BLYP gives fcc Co a N(E) within ~0.4 eV of E$_{F}$ of 1.146 states/eV per atom, a degree of spin polarisation around E$_{F}$ of -63.88 % and a max. atomic spin moment m$_{s}$ of 1.624 Bohr magnetons. Measurements on Co (cubic close-packed (fcc), nanocrystalline, Fm-3m) find an ordered moment of 1.8 μB (film, 21.6 nm, for Co, 300 K, SQUID magnetometry).
r2SCAN+D3(BJ) predicts that B incorporated on the C sublattice (site 1 of 2) in Ti$_{4}$AlC$_{3}$ [P6$_{3}$/mmc] (doped with 5.56% boron) has a N(E) within ~0.4 eV of E$_{F}$ of 0.271 states/eV per atom.
rVV10 predicts that a neutral Sc monovacancy (15-fold site) in Sc$_{5}$Si$_{3}$ [P6$_{3}$/mcm] (32-atom supercell) has a N(E) within ~0.4 eV of E$_{F}$ of 0.752 states/eV per atom.
HSE gives Sb incorporated on the Ir sublattice in RhIr$_{2}$Te$_{6}$ [C2/m] (1 out of 12) a N(E) within ~0.4 eV of E$_{F}$ of 0.249 states/eV per atom.